Compound; Space group; System; Theory; Remark; Result; lab value
hcp Ir; No. 194; substitutional Mn atom (Mn(Ir)), 6.25% Mn doping; PBE; -; "a 2.745 Å; lattice parameter c 4.429 Å; avg. dopant–NN distance (12 neighbors) 2.718 Å; volumetric strain based on volume per atom -0.930 %"; -
monoclinic Co5Ni(001) slab; No. 10; 18.0 Å thin film; PBEsol; -; magnetization M 1.47 μB/atom; -
cubic Ti3TlC; No. 221; neutral C vacancy (V(C)), 35-atom simulation cell; PBEsol; -; "average outward breathing displacement of the defect's nearest neighbours -0.037 Å; largest displacement of a host atom 0.039 Å"; -
tetragonal CdCl2; No. 115; two-dimensional structure, 3-layer; PBE+D3(BJ); doubtful: the cell may not be fully relaxed; cleavage energy 0.19 J m⁻²; -
monoclinic ordered GaSe0.25S0.75; No. 8; two-dimensional structure, 1L; PBEsol+D3(BJ); -; electron band mass 0.21 m0; -
In2Ga2AlAs5; R3m; neutral As-on-Ga antisite (site 2 of 2), 40-atom cell; PBE; -; calculated HOMO-LUMO gap 0.000 eV; -
α-GeTe(11-20) slab; -; 10.4 Å thin film; PBEsol; -; calculated smallest valence-to-conduction band gap at the same k-point 0.556 eV; -
monoclinic ordered Ga0.5Al0.5P0.625As0.375; No. 8; -; r2SCAN; -; "calculated largest spacing between adjacent energy levels near the Fermi level 1.615 eV; calculated HOMO-LUMO gap 1.615 eV"; -
Au4Ag; R-3m; -; PBEsol; -; bulk modulus B 164 GPa; -
Ag; -; (11-20) surface slab, thickness ≈ 7 Å; PBE; doubtful: the k-mesh, or the interpolation on it, may be too coarse; electronic DOS in a window of about ±0.2 eV centered on the Fermi energy 0.252 states/eV per atom; -
orthorhombic ordered NiGe0.5Si0.5; No. 26; -; SevenNet-0 (machine-learned potential); without LO-TO splitting; highest phonon wavenumber at q = 0 (without LO–TO splitting) 336 cm⁻¹; -
trigonal TiTaWN3; No. 156; neutral W antisite on the Ti site (W(Ti)), 24-atom cell, μi = μi(pure element); PBEsol; -; formation energy 2.40 eV; -
tetragonal In2Ga(001) slab; No. 139; 6.3 Å thin film; PBEsol; -; electron work function 4.17 eV; -
monoclinic ordered PbSn2Se1.5Te1.5(110) slab; No. 10; 3.8 Å thin film; PBE; -; electron affinity (EA) 4.17 eV; -
orthorhombic RuNbO4; No. 65; -; PBE; -; electronic DOS in a window of about ±0.4 eV centered on the Fermi energy 0.653 states/eV per atom; -
hcp Y(11-20) slab; -; 7.2 Å thin film; LDA; -; calculated band-gap energy 0.00 eV; bulk Y (α, P63/mmc): band gap = 0 eV (a metal, no gap)
orthorhombic K3BiS4; No. 36; -; mBJ; -; electron band mass 1.70 m0; -
orthorhombic AuIn4(110) slab; No. 68; 11.1 Å thin film; PET-OMat-S (machine-learned potential); -; surface energy σ 0.44 J m⁻²; -
Na2LiF3; P-3m1; (10-10) surface, 8.2 Å film; PBE+D4; -; IP 6.80 eV; -
alpha-LiAlO2; No. 166; -; PBE; -; volume 8.2 Å³ per atom; LiAlO2 (P41212): volume = 10.52 Å³/atom (diffraction)
monoclinic ordered Mg0.25Cd0.25Zn0.5Se0.75S0.25; No. 8; -; r2SCAN; doubtful: it includes the strain energy of another functional's geometry; enthalpy of mixing ΔH_mix from the Cm end members MgCdZn2Se4 and MgCdZn2S4 -5.731 meV per atom; -
AlB2N3; -; two-dimensional structure; PBEsol; -; electron affinity (EA) 1.61 eV; -
Na5C3N6; Im-3m; O substituting for C, 1 in 6; PBE; -; "a 7.291 Å; avg. dopant–NN distance (2 neighbors) 1.265 Å; volumetric strain based on volume per atom 0.564 %"; -
tetragonal ordered CrSe0.5Te0.5; No. 99; two-dimensional structure, 3-layer; PBE; -; largest local magnetic moment (spin contribution) 0.316 Bohr magnetons; -